| compound | symmetry | case | expt. | theory | remark | result |
|---|---|---|---|---|---|---|
| Sr3HfTi2O9 | P4/mmm | - | - | r2SCAN meta-GGA | - | electron effective mass 0.68 m₀ |
| antiperovskite Co3SnC | - | - | - | r2SCAN meta-GGA | - | near-Fermi-level density of states (DOS, window half-width ≈ 0.2 eV) 0.382 states/eV per atom; degree of spin polarisation around EF -39.06 %; largest local spin magnetic moment μ_spin 1.014 μB |
| hcp silver | P6_3/mmc | - | - | PBE+rVV10L | doubtful: it includes the strain energy of another functional's geometry | total energy with respect to the face-centered cubic phase -0.90 meV per atom |
| L12 ScIn3 | - | - | - | DFT (PBE) | - | bulk modulus 56 GPa |
| BaHfSn2O7 | Imma | constrained to the BaHfTi2O7 lattice | - | HSE06 hybrid DFT | - | calculated direct gap Eg,dir 4.380 eV |
| ordered Ge0.5Si0.5O2 | I-4 | (001) in-plane biaxial strain of +0.75% | - | DFT (PBE) | - | volume 16 Å3/atom |
| AlN | F-43m | - | AlN (P63mc): volume = 10.43 Å³/atom (diffraction) | PET-MAD-S 1.6+D3(BJ) (machine-learned potential) | - | volume 10 Å3/atom |
| VWO5 | Amm2 | - | - | r2SCAN meta-GGA | - | formation enthalpy -2.3 eV per atom |